DFT results

optB88-vdW run on SnGe3S2Se2 (Pm) finished: hole effective mass (harmonic mean over directions) = 0.572 m_e
GGA-PBE run on RuCu2Al6 (Cmcm) finished: DOS near EF (about ±0.4 eV) = 0.445 states/eV per atom
PBE+D3(BJ) run on moncheite (platinum ditelluride) finished: crystallographic density Dx = 10.36 g/cc, mean NN distance = 2.705 Å, length of lattice vector a = 4.054 Å, c-axis length = 5.073 Å, average distance from the Te site to its 3 nearest neighbors = 2.705 Å [observed: density 9.8 g/cm³ (CdI2 type, single crystal, slightly Pt-deficient, trace S, hydrostatic weighing), a = 4.026, c = 5.223 Å (trigonal 1T, single crystal, single-crystal X-ray diffraction)]
GW (G₀W₀@PBEsol) run on BAlN2 (P-4m2), (001) biaxial strain, ε = -1% finished: theoretical electronic band gap = 4.6 eV
GGA-PBE run on ScAl5N6 (R32) finished: hole effective mass (harmonic mean over directions) = 0.500 m_e
HSE run on Ba2SbVO6 (Pm) (remark: doubtful: the k-mesh, or the interpolation on it, may be too coarse) finished: largest local spin magnetic moment μ_spin = 0.515 μ_B
PBEsol+SOC run on BaFe2P2 (I4/mmm) finished: DOS near EF (about ±0.2 eV) = 0.513 states/eV per atom
DFT-LDA run on α-PbO2-type SnO2 (Pbcn), -2% biaxial strain in the (010) plane finished: average volume per atom = 12 Å³ per atom [observed: unstrained SnO2 (P42/mnm): volume 11.92 Å³/atom (diffraction)]
r2SCAN+rVV10 run on Mg2CdZnO4 (P4/mmm) (remark: doubtful: it includes the strain energy of another functional's geometry) finished: E_f = -2.1 eV atom⁻¹
GGA-PBEsol run on NiAs-type molybdenum mononitride, uniaxial strain ∥ [0001]: +2.25% finished: average volume per atom = 10 Å³ per atom [observed: unstrained MoN (P63mc): volume 10.01 Å³/atom (diffraction)]
revTPSS run on FeMn2CSn (P4/mmm) finished: total magnetic moment per atom = 0.7 Bohr magnetons per atom
GGA-PBE run on ZrSi2Ge3 (P3m1) finished: crystallographic density Dx = 4.182 g/cc, mean NN distance = 2.465 Å, length of lattice vector a = 3.996 Å, c-axis length = 10.49 Å, average distance from the Zr site to its 4 nearest neighbors = 2.664 Å
DFT-LDA run on BaSrPb2O6 (P4/mmm) finished: crystallographic density Dx = 8.229 g/cc, mean NN distance = 2.267 Å, length of lattice vector a = 4.203 Å, c-axis length = 8.401 Å, average distance from the Pb site to its 6 nearest neighbors = 2.101 Å
PBE+D3(BJ) run on ordered MoS1.25Se0.75 (Pm), (001) biaxial strain, ε = +1.6% finished: first-shell Se bond distance (max.) = 2.543 Å, strain perpendicular to the (001) plane = -0.598 %
MS2 run on LiCu3Ru2S6 (C2/m) (remark: doubtful: it includes the strain energy of another functional's geometry) finished: E_f = -0.2 eV atom⁻¹
MACE-MPA-0+D3(BJ) (machine-learned potential) run on InScO3 (R32) finished: frequency of the lowest Γ-point optical mode (negative values denote imaginary frequencies) = 152.4 cm⁻¹
GGA-PBEsol run on Sr2TiSnO6 (I4/m) finished: theoretical electronic band gap = 3.1 eV
r²SCAN run on barium iron tantalate (Ba2FeTaO6) (P4/mmm), uniaxial strain ∥ [110]: -1.5% (remark: not the ground state) finished: total magnetic moment per atom = 0.5 Bohr magnetons per atom
DFT-LDA run on CrCoAs (P-62m) (remark: not the ground state) finished: DOS near EF (about ±0.2 eV) = 1.185 states/eV per atom, spin polarisation in the vicinity of the Fermi level = 19.41 %, largest local spin magnetic moment μ_spin = 2.570 μ_B
revPBE run on Mn2IrCu (C2/m) (remark: doubtful: the average over energy may be far from the value at the Fermi level itself, and can even change the other way) finished: DOS near EF (about ±0.4 eV) = 0.999 states/eV per atom
GGA-PBEsol run on CuAl5Se8 (F-43m) finished: E_f = -0.8 eV atom⁻¹
GGA-PBEsol run on Al4TeSSe2, 2D sheet (remark: doubtful) finished: conduction band minimum below the vacuum level = 4.0 eV
revPBE run on Ag3Cl2Br (Immm) finished: average volume per atom = 25 Å³ per atom
EAM (force field) run on L10 NiCu (P4/mmm), -0.8% biaxial strain in the (001) plane (remark: without LO-TO splitting) finished: highest optical phonon frequency at Γ = 277 cm⁻¹